Computed values

| crystal | space group | theory | volume [Å³/atom] | expt. |
|---|---|---|---|---|
| rock-salt SrSe | - | r2SCAN+rVV10 | 30.5 | volume 30.23 Å³/atom (diffraction) |
| CaHgMo₂O₈ | P1̄ | r2SCAN+rVV10 | 12.8 | - |
| Li₃Cr₂(AsO₄)₃ | Ia3̄d | r2SCAN+U | 10.6 | - |
| olivine Mg₂GeO₄ | - | HSE06 | 10.9 | Mg2GeO4 (Fd-3m): volume 10.01 Å³/atom (diffraction) |